DFT results

In the lab, ZnSe (F-43m) shows a band gap of 2.58 eV (298 K, direct). Within PBEsol, ZnSe is found to have a theoretical minimum vertical band gap of 1.238 eV.
Y3Si6N11 (#100) (at 4.5 GPa) was studied in PBE, where its a-axis length equals 9.861 angstrom, its lattice parameter c equals 4.834 angstrom, its ρ_calc equals 4.163 g/cm^3, its average nearest-neighbor distance equals 1.812 angstrom, its minimum first-shell coordination distance d_min of N equals 1.673 angstrom and its longest N bond length in the first coordination shell equals 1.750 angstrom.
Mo2S3Te (Imm2) (+1.5% biaxial strain in the (010) plane) was studied in PBE+D3(BJ), where its electron effective mass equals 0.59 mₑ.
zinc-blende HgSe (F-43m) (-2.4% biaxial strain in the (111) plane) was studied in Stillinger-Weber (force field), where its strain-induced change in total energy equals 8.997 meV per atom and its mean in-plane normal stress in the tension-positive convention equals -2.175 GPa.
Within r²SCAN, Heusler TiCo2Mn (remark: doubtful) is found to have a density of electronic states g(E) within roughly 0.2 eV on either side of the Fermi level of 0.347 states/eV per atom, an average band velocity magnitude at EF of 4.145 10⁵ m/s, an electron spin polarization in an energy window around EF of 78.68 %, an arithmetic mean of the Voigt and Reuss shear moduli of 97.13 GPa, a Hill Young's modulus EH of 244.1 GPa and a C11 of 259.5 GPa.
Within PBEsol, SrCaZr2O6 (#123) (remark: doubtful) is found to have an orientationally averaged effective hole mass (harmonic average) of 1.239 mₑ.
Au4NBr (#215) was studied in PBEsol, where its theoretical bandgap equals 1.01 eV.
K4CrPtF12 (#166) was studied in HSEsol, where its highest spin magnetic moment among all atomic sites equals 1.721 μB.
Within PET-MAD-S 1.6 (machine-learned potential), HfCd2 (P63/mmc) (-2% biaxial strain in the (0001) plane) is found to have an average volume per atom of 20.1 Å³/atom.
Sr2TiNbO6 (#123) (+2.4% biaxial strain in the (110) plane) was studied in PBEsol, where its average volume per atom equals 12.9 Å³/atom.
SnWS4 (#156) was studied in r²SCAN+rVV10, where its density of electronic states g(E) within roughly 0.2 eV on either side of the Fermi level equals 0.215 states/eV per atom.
Co2RuPtSi8 (Pmm2) was studied in PBE, where its formation energy equals -0.41 eV/atom.
Within LDA, CdZnSeTe (#156) (+1.5% biaxial strain in the (11-20) plane) is found to have a theoretical minimum vertical band gap of 0.554 eV.
In experiments on unstrained CuInO2 (R-3m), the volume is 13.60 Å³/atom (diffraction). Within PET-OMat-S (machine-learned potential), 3R-CuInO2 (-2% biaxial strain in the (0001) plane) is found to have an average volume per atom of 13.9 Å³/atom.
In the lab, unstrained GaP (F-43m) shows a volume of 20.24 Å³/atom (diffraction). Within PBE, GaP (#166) (-1% biaxial strain in the (11-20) plane) is found to have an average volume per atom of 20.7 Å³/atom.
Within PBE+D3(BJ), Cs2AgInCl6 (#225) (on the lattice of Cs2AgInBr6) (remark: without LO-TO splitting) is found to have a highest optical phonon frequency at Γ of 223 cm⁻¹.